Benchmark for Pb12Ta9O20F29 (I4/m)

Volume
- calculated, r²SCAN: 14.59 Å³/atom
- measured: 14.68 Å³/atom (diffraction)